DFT results

According to PBEsol, MnAl6 (Cmcm) (+1.5% biaxial strain in the (001) plane) has a mean density of states in a window of roughly ±0.4 eV centred on E_F of 0.348 states/eV per atom.
According to PBEsol, Ru2CuNi (No. 47) ((001)-plane biaxial strain: -1.5%) has a maximum first-shell Cu–neighbour separation r_max of 2.610 angstrom and a lattice strain perpendicular to the (001) planes of 2.082 %.
At the PET-OMat-S (machine-learned potential) level, LiAsSe2 (No. 166) shows an E_form of -0.52 eV/atom.
At the LDA level, PbSnI4 (No. 166) shows a Hill shear modulus of 8.22 GPa, a modulus of elasticity (Hill average) of 21.22 GPa, a single-crystal elastic constant C11 of 31.56 GPa, a single-crystal elastic constant C12 of 11.93 GPa and a single-crystal elastic constant C13 of 11.04 GPa.
According to GFN1-xTB (tight binding), ordered Si0.5Ge0.125Sn0.375 (No. 160) ((0001)-plane biaxial strain: -1.6%) has a mean atomic volume of 25.5 A^3/atom.
According to WC, a sheet of CdCl2 has an electron effective mass of 0.49 m_e.
At the r2SCAN level, Zn2Co3NiO8 (No. 166) shows a net spin moment of 0.07 μB per atom.
At the PBEsol level, Ba4ZrTiSn2O12 (No. 139) (+2% biaxial strain in (100), no Poisson relaxation) shows an average nearest-neighbor distance of 2.226 angstrom, a shortest Ti nearest-neighbour distance of 2.017 angstrom and a maximum first-shell Ti–neighbour separation r_max of 2.022 angstrom.
According to PBE, LaYAl2O6 (No. 123) has an E_form of -3.26 eV/atom.
According to PBEsol, cubic PbZrO3 (Pm-3m) has a mean atomic volume of 14.2 A^3/atom. Experimentally, PbZrO3 (Pbam) has a volume of 14.27 Å³/atom (100 K, diffraction).
According to PET-OMat-S (machine-learned potential), ScTlS2 (No. 194) ((10-10)-plane biaxial strain: -1.2%) has an E_strain of 2.257 meV/atom and a ⟨σ_∥⟩ (tension positive) of -1.287 GPa.
At the PBEsol+D3 level, ordered Sn0.5Si0.5O2 (No. 3) (under uniaxial strain of +2% in the [010] direction, other dimensions fixed) shows a hole eff. mass (directional harmonic avg.) of 4.000 m_e.
According to SevenNet-l3i5 (machine-learned potential), La2TiRuO6 (P4/mmm) (at 2 GPa) has a mean atomic volume of 12.5 A^3/atom.
According to r²SCAN+SOC, In2GaAs2Sb (No. 107) (remark: doubtful) has a mean density of states in a window of roughly ±0.2 eV centred on E_F of 0.527 states/eV per atom.
At the r2SCAN level, Lu4Y2O9 (R3) shows a hole eff. mass (directional harmonic avg.) of 0.960 m_e.
According to PBE0, BaSrTi2O6 (No. 225) ((001)-plane biaxial strain: +4.5%) has a theoretical minimum direct band gap of 3.680 eV. In experiments on BaSrTi2O6 (alloy, Pm-3m), the smallest direct gap is 3.96 eV (film, optical transmittance).